Compound & Symmetry & System & Method & Result & lab value \\
\hline
Cs2AlH3 & No. 186 & - & HSEsol & E_form -0.21 eV atom⁻¹ & - \\
Tl2YAuTe3 & No. 2 & - & r²SCAN+rVV10 & bulk modulus B 34 GPa & - \\
KLi2Bi & No. 59 & - & DFT (PBE) & total magnetic moment per atom 0.00 μB per atom & - \\
CoNi2Be5 & No. 123 & - & DFT (r2SCAN) & V/N 8.4 Å^3/atom & - \\
TaMo2B2 & No. 127 & - & DFT (PBE) & E_form -0.54 eV atom⁻¹ & - \\
CaLa2SnO6 & No. 14 & - & DFT (PBE) & calculated min. direct gap 4.15 eV & - \\
Hf2ZrTe2S4 & No. 164 & - & r²SCAN+rVV10 & V/N 24.9 Å^3/atom & - \\
Ba4CaTl2Sb & I4/mcm & - & r²SCAN+rVV10 & energy relative to competing phases 31 meV per atom; DOS at E_F 0.27 per eV per atom & - \\
AuSeF7 & P1 & - & r²SCAN+D4 & calculated density 4.90 g/cc; energy relative to competing phases 50 meV per atom & - \\
AlSCl & No. 31 & - & r²SCAN+rVV10 & calculated E_g 4.18 eV & - \\
NaTlBi2 & No. 123 & - & DFT (r2SCAN) & E_form -0.19 eV atom⁻¹ & - \\
CsCuF4 & No. 123 & - & DFT (r2SCAN) & E_form -2.20 eV atom⁻¹ & - \\
ZnNiCo3O8 & R3m & - & r²SCAN+U & total magnetic moment per atom 0.00 μB per atom & - \\
Mn3Ni2Al & No. 123 & - & DFT (r2SCAN) & maximum local magnetic moment 3.72 Bohr magnetons; μ_0M 0.74 T; magnitude of the spin polarization at the Fermi level 28 %; FM stabilisation energy against the most favourable competing order -122 meV per magnetic atom & - \\
CaGeF6 & No. 225 & - & r²SCAN0 & calculated E_g 10.37 eV & - \\
Y2CuO2Se2 & No. 115 & - & DFT (PBE) & calculated density 5.58 g/cc; energy relative to competing phases 64 meV per atom; E_coh per atom 5.54 eV atom⁻¹; DOS at E_F 0.45 per eV per atom & - \\
MnSi2B2O8 & No. 147 & - & r²SCAN+U & maximum local magnetic moment 4.38 Bohr magnetons; μ_0M 0.00 T; FM stabilisation energy against the most favourable competing order 0.0 meV per magnetic atom & - \\
Na3Fe4O8 & No. 1 & transition: Curie & r²SCAN fit to orders & mean-field estimate of the Curie point from J_ij fitted to spin-configuration energies 1751 K; Weiss temperature θ from a fit to spin-configuration energies -1828 K; spin-wave bandwidth from exchange constants fitted to magnetic orderings 221 meV & - \\
NbRe & No. 227 & - & DFT (r2SCAN) & G 136 GPa; Young modulus 351 GPa & - \\
BaAlSnH & P3m1 & - & hybrid DFT (HSE06) & calculated min. direct gap 1.63 eV; calculated density 4.85 g/cc & - \\
Cu2GeSe3 & No. 6 & - & DFT (PBE) & calculated E_g 0.00 eV & Cu2GeSe3 (Imm2): band gap = 0.78 eV (direct) \\
Fe3RuV2O12 & No. 9 & - & r²SCAN+U & E_form -1.80 eV atom⁻¹ & - \\
α-BiB3O6 & - & - & DFT (r2SCAN) & calculated density 4.93 g/cc; energy relative to competing phases 12 meV per atom; E_coh per atom 6.09 eV atom⁻¹ & density = 4.9 g/cm³ \\
A15 Zr3Au & - & - & DFT (PBE) & G 52.9 GPa; Young modulus 138 GPa & - \\
Tl4GeTe4 & No. 114 & - & r²SCAN+rVV10 & calculated density 7.01 g/cc; energy relative to competing phases 57 meV per atom; E_coh per atom 2.84 eV atom⁻¹ & - \\
Bi2Ni3Mn2O12 & No. 148 & - & DFT (r2SCAN) & total magnetic moment per atom 0.21 μB per atom & - \\
LiCdVO4 & No. 63 & - & hybrid DFT (HSE06) & calculated E_g 4.46 eV & - \\
KCdInAs2 & No. 119 & - & hybrid DFT (HSE06) & calculated min. direct gap 0.53 eV & - \\
CuTaO3 & No. 167 & - & hybrid DFT (HSE06) & calculated E_g 2.11 eV & band gap = 2.23 eV (powder, diffuse reflectance) \\
NaMnFeF6 & No. 102 & - & r²SCAN+U & total magnetic moment per atom 0.00 μB per atom & - \\
AgMnTe2 & No. 122 & - & DFT (r2SCAN) & E_form -0.27 eV atom⁻¹ & - \\
Rb3CuC4 & No. 194 & - & DFT (r2SCAN) & calculated density 2.84 g/cc; energy relative to competing phases 259 meV per atom; E_coh per atom 4.35 eV atom⁻¹ & - \\